DFT results

Ba2MnCdO4 [P4/mmm], +1.2% biaxial strain in the (001) plane / MACE-MPA-0 (machine-learned potential) / energy relative to the unstrained cell: 1.813 meV/atom / mean in-plane stress, positive in tension: 1.248 GPa
Cs3BrI2 [C2/m], +3% biaxial strain in the (010) plane / GGA-PBEsol / volume: 45.1 Å³ per atom
SbSI [P21/m], -0.5% uniaxial strain along [100] / rev-vdW-DF2 / volume: 33.5 Å³ per atom [experimental value: unstrained SbSI (Pnma): volume 29.73 Å³/atom (diffraction)]
hawleyite (CdS), -3% biaxial strain in the (001) plane / Stillinger-Weber (force field) / volume: 23.8 Å³ per atom [experimental value: unstrained CdS (F-43m): volume 24.81 Å³/atom (diffraction)]
Bi4SeTe5 [R-3m] / rev-vdW-DF2 / theoretical smallest direct gap: 0.184 eV
γ-GaSe [R3m], +2.4% biaxial strain in the (0001) plane / r2SCAN+D3(BJ) (remark: doubtful) / strain normal to the (0001) plane: -1.762 %
In4Ga2P3As3 [Cm], -1% biaxial strain in the (001) plane / GGA-PBEsol (remark: doubtful: the gap is so narrow that the bands may be inverted) / hole mass (harmonic mean over directions): 0.062 m_e
ScIn3N4 [Cm] / PET-OMat-S+D3(BJ) (machine-learned potential) / volume: 15.4 Å³ per atom
ZrNb5N6 [R32], +4.5% biaxial strain in the (10-10) plane / GGA-PBEsol / theoretical band gap: 0.00 eV
ZnCd2S2Se [P3m1] / PET-OMat-S (machine-learned potential) / energy of formation: -0.67 eV per atom
TaMoSeTe3, sheet, +2% uniaxial strain in its plane, at right angles to a shortest lattice vector, other dimensions held / r²SCAN (remark: doubtful) / work function: 5.08 eV
antiperovskite Ca3BiN [Pm-3m], on the lattice of Ca3AuN / LDA / theoretical smallest direct gap: 0.227 eV
Li3La [Pm-3m] / WC (remark: doubtful: it includes the strain energy of another functional's geometry) / energy relative to the Fm-3m structure: 79.55 meV/atom
PdCu5 [C2/m], +0.8% biaxial strain in the (010) plane / GGA-PBEsol / density of states within about 0.2 eV of the Fermi level: 0.318 states/eV per atom
TiMoS2Se2, two-dimensional crystal / PBEsol+SOC (remark: doubtful) / work function: 5.43 eV
TaNbSb2 [P1], P1 order with 69% unlike pairs / GGA-PBEsol / energy relative to the Imm2 order: -0.005 meV/atom
ScVH2 [Pmmm] / PET-MAD-S 1.6 (machine-learned potential) / bulk modulus: 107 GPa
Al4P2AsSb [Amm2] / GGA-PBE (remark: doubtful) / static permittivity: 11.7
Hf3V2N5 [R-3m] / MACE-MPA-0 (machine-learned potential) / volume: 10.6 Å³ per atom
TaNb4N5 [Amm2], +1.6% biaxial strain in the (001) plane / r2SCAN+rVV10 / density of states within about 0.2 eV of the Fermi level: 0.056 states/eV per atom
WOS [Cmmm], -1% uniaxial strain along [100] / GGA-PBEsol / longest distance from S to its first shell of neighbours: 2.372 Å / mean transverse strain: 0.330 %
InScAl2N4 [Pm] / PET-OMat-S (machine-learned potential) / lowest optical phonon at the zone centre (negative if imaginary): 128.0 cm⁻¹
Mn2IrCoGe2 [P-6m2] / r²SCAN / net moment: 1.43 μB per atom
TaSbO5 [I4mm], at 6 GPa / SevenNet-0 (machine-learned potential) / volume: 17.8 Å³ per atom